{"formula": "L12 scandium trialuminide", "xc": "PBEsol", "electrical resistivity due to phonon scattering at 300 K along the least resistive direction [uOhm cm]": 6.33, "ρ_max/ρ_min over crystal directions": 1.00, "electron-phonon resistivity at 77 K in the Ziman approximation [uOhm cm]": 0.47, "phonon-limited temperature coefficient of resistivity α (300 K) [% per K]": 0.410, "Drude transport lifetime τ_tr at T = 300 K [fs]": 23.3, "plasma frequency (PBEsol) [eV]": 5.77}
{"formula": "rocksalt zirconium nitride", "sg": "Fm-3m", "xc": "r2SCAN", "electrical resistivity due to phonon scattering at 300 K in the direction of highest conductivity, calculated with r²SCAN [uOhm cm]": 14.45, "r2SCAN electrical resistivity anisotropy ratio (max/min)": 1.00, "electron-phonon resistivity at 77 K in the Ziman approximation [uOhm cm]": 1.39, "phonon-limited temperature coefficient of resistivity α (r2SCAN, 300 K) [% per K]": 0.421, "τ_Drude (300 K, r2SCAN) [fs]": 4.3, "r2SCAN plasma frequency [eV]": 8.90, "measured": "ZrN (Fm-3m): plasma energy 7.35 eV (film, 295 K, Drude-Lorentz fit to published optical spectra)"}